Calculated properties

GGA-PBEsol run on HfZrTi2O8 (Cm), -1.6% biaxial strain in the (001) plane finished: cell volume per atom = 12.6 Å3/atom
SevenNet-l3i5 (machine-learned potential) run on tetragonal CrPd3 (I4/mmm, #139), -2.4% biaxial strain in the (001) plane finished: cell volume per atom = 14.7 Å3/atom
r²SCAN+rVV10 run on triclinic C6H8N3O5Re (P-1, #2), at 6 GPa finished: cell volume per atom = 8.2 Å3/atom; vs lab value: C6H8N3O5Re (P-1) at ambient pressure: volume = 10.56 Å³/atom (292 K, diffraction)
r²SCAN+rVV10 run on MnGa4 (Im-3m) (remark: not the ground state) finished: cell volume per atom = 16.9 Å3/atom
GGA-PBEsol run on Ta2Mo2CN3 (P3m1), +0.5% uniaxial strain along [0001] finished: cell volume per atom = 10.4 Å3/atom
r²SCAN run on hexagonal Mg2RuIn (P63/mmc, #194) finished: cell volume per atom = 19.3 Å3/atom
LDA run on tetragonal ScHfCu4Ga2 (P4/mmm, #123) (remark: doubtful: it relaxed to a cell whose proportions differ from the given one's by over 8%) finished: cell volume per atom = 14.2 Å3/atom
r²SCAN run on trigonal AcFeO6Br (P312, #149) finished: cell volume per atom = 13.7 Å3/atom
SevenNet-l3i5 (machine-learned potential) run on monoclinic TiMo4 (C2/m, #12), +2% biaxial strain in the (010) plane finished: cell volume per atom = 16.1 Å3/atom
GGA-PBEsol run on trigonal Hg2Zn6S7Se (P3m1, #156) finished: cell volume per atom = 21.1 Å3/atom
PET-MAD-S 1.6 (machine-learned potential) run on Ti3Sn (Pm-3m) finished: cell volume per atom = 18.0 Å3/atom
GGA-PBEsol run on orthorhombic PdAg2O (Cmcm, #63) finished: cell volume per atom = 14.3 Å3/atom
SevenNet-l3i5 (machine-learned potential) run on tetragonal Sr4CuAuAs2 (P4/mmm, #123), P4/mmm order with 100% unlike pairs finished: cell volume per atom = 27.7 Å3/atom
CHGNet 0.3.0 (machine-learned potential) run on rhombohedral Mo7Co6 (R-3m, #166), +4.5% uniaxial strain along [1-100] finished: cell volume per atom = 13.4 Å3/atom
HSE run on tetragonal Ba2Pb4HfO8 (I4/mmm, #139), at 9 GPa finished: cell volume per atom = 17.3 Å3/atom
GGA-PBEsol run on rhombohedral V3Al2C2N3 (R3m, #160), -1% biaxial strain in the (10-10) plane finished: cell volume per atom = 8.5 Å3/atom
r²SCAN+rVV10 run on triclinic PbSnS2 (P-1, #2) finished: cell volume per atom = 25.1 Å3/atom
r²SCAN run on rhombohedral ScTlF6 (R-3, #148) finished: cell volume per atom = 15.0 Å3/atom
vdW-DF2 run on CsRbSnI6 (I-4m2) finished: cell volume per atom = 48.0 Å3/atom
HSE run on Au4Mn2Li3 (C2/m) finished: cell volume per atom = 16.5 Å3/atom
GGA-PBEsol run on orthorhombic NbIrCo2 (Amm2, #38), +2% uniaxial strain along [010] finished: cell volume per atom = 12.9 Å3/atom
r²SCAN run on orthorhombic Y2NiPdAs2 (Pmc21, #26), -0.8% uniaxial strain along [010] finished: cell volume per atom = 19.1 Å3/atom
MACE-MPA-0 (machine-learned potential) run on tetragonal Fe3Co4Ga (P4/mmm, #123) finished: cell volume per atom = 11.8 Å3/atom
r²SCAN run on monoclinic ordered ZrTe0.75Se1.25 (Pm, #6) finished: cell volume per atom = 28.6 Å3/atom